r2SCAN+rVV10 gives Sr4SnTe5 (I4) a highest phonon frequency of 163 cm-1, a highest longitudinal phonon frequency at gamma of 163 cm-1, a mean phonon frequency of 94 cm-1, a Debye temperature of the mean phonon frequency of 180 K, a widest phonon gap of 0 cm-1 and a zero point energy of 17.4 meV/atom. r²SCAN predicts that Sr2TiO(PO4)2 (Cc) has a highest phonon frequency of 1181 cm-1, a highest longitudinal phonon frequency at gamma of 1181 cm-1, a mean phonon frequency of 449 cm-1, a Debye temperature of the mean phonon frequency of 861 K, a widest phonon gap of 60 cm-1 and a zero point energy of 83.5 meV/atom. r2SCAN+rVV10 gives ordered BaSe0.8S0.2 (Immm) a highest phonon frequency of 218 cm-1, a highest longitudinal phonon frequency at gamma of 218 cm-1, a mean phonon frequency of 105 cm-1, a Debye temperature of the mean phonon frequency of 201 K, a widest phonon gap of 0 cm-1 and a zero point energy of 19.5 meV/atom. r²SCAN gives Tm2OS2 (P21/c) a highest phonon frequency of 543 cm-1, a mean phonon frequency of 232 cm-1, a Debye temperature of the mean phonon frequency of 445 K, a widest phonon gap of 70 cm-1, a zero point energy of 43.2 meV/atom and an isochoric specific heat at 298 K of 0.263 J/(g K). r²SCAN predicts that Sc2SiO5 (I41/amd) has a highest phonon frequency of 1041 cm-1, a highest longitudinal phonon frequency at gamma of 1016 cm-1, a mean phonon frequency of 433 cm-1, a Debye temperature of the mean phonon frequency of 831 K, a widest phonon gap of 225 cm-1 and a zero point energy of 80.6 meV/atom. r²SCAN predicts that RhZrP (Pnma) (remark: may be too low, without LO-TO splitting) has a highest phonon frequency of 377 cm-1. r2SCAN+U predicts that Sn3MnBa4O12 (Im-3m) has a highest phonon frequency of 766 cm-1, a mean phonon frequency of 296 cm-1, a Debye temperature of the mean phonon frequency of 567 K, a widest phonon gap of 11 cm-1, a zero point energy of 55.0 meV/atom and an isochoric specific heat at 298 K of 0.357 J/(g K). r²SCAN predicts that PtMgAsO6 (P-31c) (remark: may be too low, without LO-TO splitting) has a highest phonon frequency of 714 cm-1. Experimentally, MgF2 (rutile, P42/mnm) has a Debye temperature of 602 K (from elastic constants). r²SCAN gives MgF2 (Pbcn) a highest phonon frequency of 625 cm-1, a highest longitudinal phonon frequency at gamma of 625 cm-1, a mean phonon frequency of 327 cm-1, a Debye temperature of the mean phonon frequency of 627 K, a widest phonon gap of 0 cm-1 and a zero point energy of 60.8 meV/atom. r²SCAN gives RhScBa3O6 (R-3c) a highest phonon frequency of 597 cm-1, a highest longitudinal phonon frequency at gamma of 597 cm-1, a mean phonon frequency of 285 cm-1, a Debye temperature of the mean phonon frequency of 546 K, a widest phonon gap of 14 cm-1 and a zero point energy of 53.0 meV/atom. r2SCAN+U predicts that RbFe2F6 (Pnma) has a highest phonon frequency of 581 cm-1, a mean phonon frequency of 246 cm-1, a Debye temperature of the mean phonon frequency of 472 K, a widest phonon gap of 0 cm-1, a zero point energy of 45.8 meV/atom and an isochoric specific heat at 298 K of 0.624 J/(g K). When Al2Fe3Si3 (P-1) is measured, the Debye temperature is 640 K (polycrystal, 98% dense, from elastic constants, from ultrasonic sound velocities). r²SCAN predicts that Al2Fe3Si3 (P-1) has a highest phonon frequency of 601 cm-1, a mean phonon frequency of 313 cm-1, a Debye temperature of the mean phonon frequency of 600 K, a widest phonon gap of 0 cm-1, a zero point energy of 58.1 meV/atom and an isochoric specific heat at 298 K of 0.535 J/(g K). r²SCAN gives Li2Cs2GeO4 (P-1) a highest phonon frequency of 774 cm-1, a highest longitudinal phonon frequency at gamma of 774 cm-1, a mean phonon frequency of 315 cm-1, a Debye temperature of the mean phonon frequency of 605 K, a widest phonon gap of 46 cm-1 and a zero point energy of 58.7 meV/atom. r2SCAN+rVV10 predicts that YTe2 (P4/nmm) has a highest phonon frequency of 172 cm-1, a mean phonon frequency of 102 cm-1, a Debye temperature of the mean phonon frequency of 195 K, a widest phonon gap of 0 cm-1, a zero point energy of 18.9 meV/atom and an isochoric specific heat at 298 K of 0.213 J/(g K). r²SCAN gives PbGeP2O8 (C2/c) a highest phonon frequency of 1218 cm-1, a highest longitudinal phonon frequency at gamma of 1218 cm-1, a mean phonon frequency of 487 cm-1, a Debye temperature of the mean phonon frequency of 934 K, a widest phonon gap of 236 cm-1 and a zero point energy of 90.6 meV/atom. r2SCAN+rVV10 predicts that MgGa2Te2Se2 (P1) has a highest phonon frequency of 303 cm-1, a highest longitudinal phonon frequency at gamma of 303 cm-1, a mean phonon frequency of 153 cm-1, a Debye temperature of the mean phonon frequency of 294 K, a widest phonon gap of 21 cm-1 and a zero point energy of 28.5 meV/atom.